Simulation summary

[r2SCAN meta-GGA] Lu3Ni6Si2 [Im-3m] (remark: without LO-TO splitting): highest Γ-point phonon frequency = 372 1/cm
[r2SCAN+rVV10] C18H14CuN8 [P-1] (remark: without LO-TO splitting): highest Γ-point phonon frequency = 3240 1/cm
[r2SCAN+U] Sr2Ti6O13 [C2/m] (remark: without LO-TO splitting): highest Γ-point phonon frequency = 865 1/cm
[r2SCAN+rVV10] AgAlSe2 [P-4m2] (remark: without LO-TO splitting): highest Γ-point phonon frequency = 400 1/cm
[r2SCAN meta-GGA] CuGa2AsS2 [I-4m2] (remark: without LO-TO splitting): highest Γ-point phonon frequency = 349 1/cm
[r2SCAN meta-GGA] ordered Ba0.5Ca0.5MgSi [P-3m1] (remark: without LO-TO splitting): highest Γ-point phonon frequency = 316 1/cm
[r2SCAN+rVV10] Sr5In2P6 [Pbam] (remark: without LO-TO splitting): highest Γ-point phonon frequency = 396 1/cm
[r2SCAN+rVV10] MgS2O6F2 [P-3] (remark: without LO-TO splitting): highest Γ-point phonon frequency = 1280 1/cm
[r2SCAN+rVV10] LaYIn2Se4 [P2/m] (remark: without LO-TO splitting): highest Γ-point phonon frequency = 182 1/cm
[r2SCAN+rVV10] Y2Se2S [Immm] (remark: without LO-TO splitting): highest Γ-point phonon frequency = 272 1/cm
[r2SCAN meta-GGA] Ag2AuVS4 [I-42m] (remark: has imaginary modes; without LO-TO splitting): highest Γ-point phonon frequency = 434 1/cm
[r2SCAN meta-GGA] Ba2YO3Br [P4/nmm] (remark: has imaginary modes; without LO-TO splitting): highest Γ-point phonon frequency = 576 1/cm
[r2SCAN meta-GGA] Bi6VO12 [R-3] (remark: has imaginary modes; without LO-TO splitting): highest Γ-point phonon frequency = 695 1/cm
[r2SCAN+rVV10] MnPS3 [P-31m] (remark: without LO-TO splitting): highest Γ-point phonon frequency = 569 1/cm; vs expt.: MnPS3 (C2/m): highest zone-centre phonon = 580.6 cm⁻¹ (293 K, Raman)
[r2SCAN meta-GGA] K2ZrO3 [Pnma] (remark: without LO-TO splitting): highest Γ-point phonon frequency = 738 1/cm
[r2SCAN+U+rVV10] Bi3Mn4O12(NO3) [P312] (remark: without LO-TO splitting): highest Γ-point phonon frequency = 1376 1/cm
[r2SCAN meta-GGA] BaAu2GeS4 [C2221] (remark: without LO-TO splitting): highest Γ-point phonon frequency = 377 1/cm
[r2SCAN meta-GGA] ScAl2CON [R-3m] (remark: without LO-TO splitting): highest Γ-point phonon frequency = 772 1/cm
[r2SCAN meta-GGA] Cu6NbVSe8 [P-42m] (remark: without LO-TO splitting): highest Γ-point phonon frequency = 352 1/cm
[r2SCAN meta-GGA] Ga2GeO5 [Cmcm] (remark: without LO-TO splitting): highest Γ-point phonon frequency = 861 1/cm
[r2SCAN meta-GGA] NbPt [Pmma] (remark: without LO-TO splitting): highest Γ-point phonon frequency = 204 1/cm
[r2SCAN+U] CuCoTeO6 [Pc] (remark: without LO-TO splitting): highest Γ-point phonon frequency = 759 1/cm
[r2SCAN meta-GGA] Ni5Ir [P-62m] (remark: without LO-TO splitting): highest Γ-point phonon frequency = 274 1/cm
[r2SCAN+U] Ti5TaO12 [C2/m] (remark: has imaginary modes; without LO-TO splitting): highest Γ-point phonon frequency = 823 1/cm